Calculated properties

## In2SeS (space group P-3m1, no. 164), -0.5% (0001) biaxial strain
PBE+D3(BJ) results
a-axis length: 3.926 Å
cell length c: 16.45 Å
density: 5.154 g cm⁻³
⟨dNN⟩: 2.587 Å
shortest S–X distance (X in the first shell): 2.541 Å
maximum distance from S to its first-shell neighbors: 2.541 Å

## ZnIn4GeN6 (space group Cm, no. 8)
optB88-vdW results
atomic volume: 14.7 Å³ per atom

## InGaN2 (space group R3m), +2.25% biaxial strain in the (0001) plane
GGA-PBEsol results
strain along the (0001) plane normal: -1.202 %

## ZrVSiGe (space group Pmm2, no. 25)
rSCAN results
density of states within about 0.2 eV of the Fermi energy: 0.776 states/eV per atom

## chalcopyrite AgInSe2
GGA-PBEsol results
density: 5.802 g cm⁻³
⟨dNN⟩: 2.605 Å
a-axis length: 6.060 Å
cell length c: 11.87 Å
average of the 4 shortest interatomic distances from the Ag site: 2.606 Å
measured: density 5.81 g/cm³ (chalcopyrite, X-ray), a = 6.102, c = 11.69 Å (chalcopyrite, 298 K)

## Na3PSe3 (space group P213, no. 198)
PET-OMAD-S (machine-learned potential) results
enthalpy of formation: -0.76 eV atom⁻¹

## Fe (space group Im-3m, no. 229)
GGA-PBEsol results
net magnetic moment μ: 2.18 Bohr magnetons per atom
measured: saturation moment per atom 2.21 μB (total moment, spin plus orbital)

## BiNbC2 (space group R3m)
PBE+D3(BJ) results
hole effective mass (harmonic mean over directions): 0.607 m0

## InB7N8 (space group P-6m2, no. 187)
r²SCAN+D3(BJ) results
calculated bandgap: 0.00 eV

## YCo6Ge6 (space group P6/mmm, no. 191)
GGA-PBEsol results
calculated bandgap: 0.00 eV

## PtPdNi2Ge4 (space group Pm, no. 6)
MACE-MPA-0 (machine-learned potential) results
lowest zone-center optical phonon frequency (negative if imaginary): 77.53 cm^-1

## RbO3 (space group I4/mcm, no. 140), using the KO3 cell parameters
GGA-PBE results
remark: doubtful: the average over energy may be far from the value at the Fermi level itself, and can even change the other way
density of states within about 0.4 eV of the Fermi energy: 0.662 states/eV per atom

## CeB6 (space group Pm-3m, no. 221)
r²SCAN results
remark: without LO-TO splitting
ω_max(Γ): 1300 cm^-1
measured: highest zone-centre phonon 1271 cm⁻¹ (single crystal, 300 K, Raman scattering)

## Sn3CGe2 (space group I-4m2, no. 119), +1.5% (001) biaxial strain
r²SCAN+rVV10 results
density of states within about 0.2 eV of the Fermi energy: 0.138 states/eV per atom

## S (space group P3121)
MACE-MPA-0 (machine-learned potential) results
remark: doubtful: it relaxed to a cell whose proportions differ from the given one's by over 8%
lowest zone-center optical phonon frequency (negative if imaginary): 70.02 cm^-1

## InB7P5As3 (space group Cm)
GFN1-xTB (tight binding) results
atomic volume: 13.8 Å³ per atom